First-principles data

With HSE06, we obtain for Fr$_{2}$AgScCl$_{6}$ (Fm$\bar{3}$m) a calculated minimum vertical gap between the valence and conduction bands of 4.95 eV, a calculated band-gap energy (incl. SOC) of 4.88 eV and a calculated lowest direct energy gap with spin–orbit effects of 4.92 eV.

Calculations on Ca$_{3}$RhN$_{3}$ (Cmcm) with HSE06 yield a calculated minimum vertical gap between the valence and conduction bands of 0.67 eV, a calculated band-gap energy (incl. SOC) of 0.69 eV and a calculated lowest direct energy gap with spin–orbit effects of 0.69 eV.

Calculations on RbTl$_{2}$InBr$_{4}$ (P2/m) with HSE06 yield a calculated minimum vertical gap between the valence and conduction bands of 2.52 eV, a calculated band-gap energy (incl. SOC) of 2.35 eV and a calculated lowest direct energy gap with spin–orbit effects of 2.35 eV.

With GW (G₀W₀@r2SCAN), we obtain for W$_{2}$TeSe$_{3}$ (P3m1) a calculated minimum vertical gap between the valence and conduction bands of 1.40 eV, a Z(VBM) of 0.76, a renormalisation factor Z at the conduction-band minimum of 0.75, a calculated band-gap energy (incl. SOC) of 1.15 eV and a calculated lowest direct energy gap with spin–orbit effects of 1.15 eV.

Calculations on AmTi$_{2}$O$_{6}$ (C2/m) with HSE06 yield a calculated minimum vertical gap between the valence and conduction bands of 2.78 eV.

With HSE06, we obtain for CsCoC4O4 (I-4) a calculated minimum vertical gap between the valence and conduction bands of 5.26 eV and a calculated band-gap energy (incl. SOC) of 5.05 eV.

Calculations on CsRb$_{2}$Bi$_{2}$Cl$_{9}$ (P$\bar{3}$m1) with HSE06 yield a calculated minimum vertical gap between the valence and conduction bands of 3.81 eV, a calculated band-gap energy (incl. SOC) of 2.67 eV and a calculated lowest direct energy gap with spin–orbit effects of 2.83 eV.

Calculations on C$_{16}$H$_{12}$K$_{2}$O$_{6}$ (P2$_{1}$/c) with HSE06 yield a calculated minimum vertical gap between the valence and conduction bands of 4.70 eV and a calculated band-gap energy (incl. SOC) of 4.70 eV.

Calculations on TiNbO$_{4}$ (P2$_{1}$/c) with HSE06 yield a calculated minimum vertical gap between the valence and conduction bands of 1.12 eV.

Calculations on Cs2CaCu2Cl6 (C2/m) with r2SCAN+rVV10 yield a calculated minimum vertical gap between the valence and conduction bands of 2.97 eV.

Calculations on C$_{18}$H$_{14}$N$_{2}$O$_{2}$S$_{2}$ (P2$_{1}$/c) with HSE06 yield a calculated minimum vertical gap between the valence and conduction bands of 2.67 eV and a calculated band-gap energy (incl. SOC) of 2.67 eV. Experiment gives it an optical gap of 2.46 eV (diffuse reflectance).

Calculations on betaII-Li$_{2}$FeSiO$_{4}$ with HSE06 yield a calculated minimum vertical gap between the valence and conduction bands of 3.72 eV.

With HSE06, we obtain for SnGeOF2 (C2/m) a calculated minimum vertical gap between the valence and conduction bands of 3.87 eV, a calculated band-gap energy (incl. SOC) of 3.70 eV and a calculated lowest direct energy gap with spin–orbit effects of 3.85 eV.

Calculations on C12H12Cl3NO2 (P-1) with HSE06 yield a calculated minimum vertical gap between the valence and conduction bands of 1.79 eV and a calculated band-gap energy (incl. SOC) of 1.75 eV.

Calculations on LiLaSiO4 (P21/c) with r²SCAN yield a calculated minimum vertical gap between the valence and conduction bands of 5.17 eV.

With HSE06, we obtain for NiUS$_{3}$ (Pnma) a calculated minimum vertical gap between the valence and conduction bands of 1.16 eV.